Calculated properties

We ran DFT-r2SCAN on CoFe2V2O8 [Cmce] and found that its largest local magnetic moment (spin contribution) is 3.730 μ_B.
When Si7C [P-43m] (+5.4% shear strain between [110] and [001]) is calculated with TPSS, the density of states N(E) averaged over approximately E<sub>F</sub> ± 0.2 eV is 0.061 states/eV per atom.
We ran DFT (LDA) on Y2CdSe4 [Fd-3m] (at 1.5 GPa) and found that its a-axis lattice constant is 11.39 Å, its D<sub>calc</sub> is 5.442 g/cm^3, its mean nearest-neighbour (NN) spacing is 2.637 Å, its shortest Y–X distance (X in the first shell) is 2.786 Å, its longest center-to-vertex distance in the Y coordination polyhedron is 2.786 Å and its (V − V<sub>0</sub>)/V<sub>0</sub> is -2.184 %. Experimentally, Y2CdSe4 (spinel, Fd-3m) at ambient pressure has a = 11.65 Å.
We ran SevenNet-l3i5 (machine-learned potential) on ZnCuSSe [P3m1, no. 156] (ε<sub>biax</sub> = -1% in the (10-10) plane) and found that its energy relative to the unstrained structure is 1.108 meV/atom and its avg. in-plane stress (+ = tension) is -0.854 GPa.
When ordered In<sub>0.5</sub>Ga<sub>0.5</sub>As [P3m1, no. 156] (-3% biaxial (10-10) strain at constant perpendicular cell length) is calculated with PET-OMat-S (machine-learned potential) (remark: without LO-TO splitting), the highest Γ-point phonon frequency is 252 1/cm.
When ferroelectric orthorhombic hafnium dioxide (uniaxial strain ε = +1.6% along [010]) is calculated with DFT-PBEsol (remark: without LO-TO splitting), the highest Γ-point phonon frequency is 722 1/cm. Experiment gives unstrained HfO2 (P21/c) a highest zone-centre phonon of 773 cm⁻¹ (Raman scattering).
We ran DFT-PBE on Li<sub>3</sub>Sb (lithium antimonide) [Pm-3m, no. 221] (remark: doubtful) and found that its density of states N(E) averaged over approximately E<sub>F</sub> ± 0.2 eV is 0.438 states/eV per atom and its average band velocity magnitude at E<sub>F</sub> is 5.794 10⁵ m/s.
When Sn<sub>3</sub>PdAu<sub>2</sub> [P-3m1, no. 164] is calculated with DFT-PBEsol, the lowest q = 0 optical phonon frequency ν<sub>opt</sub> (minus sign if imaginary) is 33.03 1/cm.
When Mg<sub>2</sub>HgSe<sub>3</sub> [P-3m1, no. 164] is calculated with DFT-PBE, the E<sub>form</sub> is -0.79 eV atom⁻¹.
When Ta3NbCo8 [P3m1] is calculated with DFT (LDA), the density of states N(E) averaged over approximately E<sub>F</sub> ± 0.4 eV is 1.436 states/eV per atom and the largest local magnetic moment (spin contribution) is 0.000 μ_B.
When a sheet of WNbSe<sub>4</sub> (same cell size and shape as NbWS<sub>4</sub>) is calculated with DFT-PBEsol, the mean nearest-neighbour (NN) spacing is 2.527 Å, the separation of the outermost nuclei along the surface normal is 3.534 Å and the average nearest-neighbor distance at the 3-coordinate Se site is 2.542 Å.
When LiGaMo2O8 [P-1] (-1.2% biaxial strain in the (010) plane) is calculated with DFT-PBEsol, the lowest q = 0 optical phonon frequency ν<sub>opt</sub> (minus sign if imaginary) is 78.09 1/cm, the average ε<sub>∞</sub> is 3.900 and the isotropically averaged refractive index n(λ → ∞) is 1.975.
When ordered Cd<sub>0.5</sub>Hg<sub>0.5</sub>S [P3m1, no. 156] (ε<sub>biax</sub> = -1.2% in the (10-10) plane) is calculated with DFT-PBEsol (remark: without LO-TO splitting), the highest Γ-point phonon frequency is 295 1/cm.
When La5YO9 [R3] is calculated with DFT-r2SCAN (remark: doubtful: it includes the strain energy of another functional's geometry), the E<sub>form</sub> is -3.77 eV atom⁻¹.
When SnMnIn<sub>2</sub>Te<sub>4</sub> [I-42m, no. 121] is calculated with HSE03, the computed VBM–CBM gap is 0.00 eV.
When GaIn<sub>2</sub>P<sub>3</sub> [Imm2, no. 44] (uniaxial strain ε = -2.4% along [001]) is calculated with DFT-r2SCAN, the computed lowest direct band-gap energy E<sub>dir</sub> is 1.311 eV.
When a sheet of HfSSe is calculated with DFT (LDA), the VBM depth below vacuum is 5.88 eV.
We ran DFT-r2SCAN on ZrSi4GeN8 [I-4] (+1.6% biaxial strain in the (001) plane) and found that its energy relative to the unstrained structure is 4.103 meV/atom and its avg. in-plane stress (+ = tension) is 4.029 GPa.
When W<sub>2</sub>AgO<sub>6</sub> [Fm-3m, no. 225] is calculated with DFT-PBEsol, the density of states N(E) averaged over approximately E<sub>F</sub> ± 0.2 eV is 0.155 states/eV per atom.
When TiO2-II [Pbcn] (+0.8% uniaxial strain along [001]) is calculated with DFT-PBEsol, the a-axis lattice constant is 4.526 Å, the unit cell dimension b is 5.488 Å, the cell parameter along the c axis is 4.925 Å, the D<sub>calc</sub> is 4.337 g/cm^3, the mean nearest-neighbour (NN) spacing is 1.873 Å and the shortest O–X distance (X in the first shell) is 1.873 Å. Experimentally, TiO2 (Pbcn) has a = 4.531, b = 5.501, c = 4.906 Å (powder, on the paper's own axes). Experimentally, unstrained TiO2 (TiO2 II (α-PbO2 type), Pbcn) has a density of 4.329 g/cm³.
When LiPtF6 [R-3] is calculated with DFT-PBEsol, the cell parameter along the c axis is 13.50 Å, the D<sub>calc</sub> is 5.361 g/cm^3, the mean nearest-neighbour (NN) spacing is 1.918 Å, the shortest Pt–X distance (X in the first shell) is 1.905 Å and the longest center-to-vertex distance in the Pt coordination polyhedron is 1.905 Å. Experiment gives LiPtF6 (R-3) a = 5.027, c = 13.656 Å (299 K, synchrotron powder XRD).
When alpha-tin(II) diphosphate (ε<sub>biax</sub> = -1% in the (001) plane) is calculated with MACE-MPA-0 (machine-learned potential), the volume per atom is 16.2 Å³ per atom. Measurements on unstrained Sn2P2O7 (P-1) find a volume of 15.01 Å³/atom (93 K, diffraction).
We ran PET-OMat-S (machine-learned potential) on Pt2AgZn [P4/mmm] and found that its bulk modulus is 160 GPa.
We ran DFT-PBE on ordered PbZr<sub>0.5</sub>Ti<sub>0.5</sub>O<sub>3</sub> [Amm2, no. 38] and found that its E<sub>form</sub> is -2.41 eV atom⁻¹.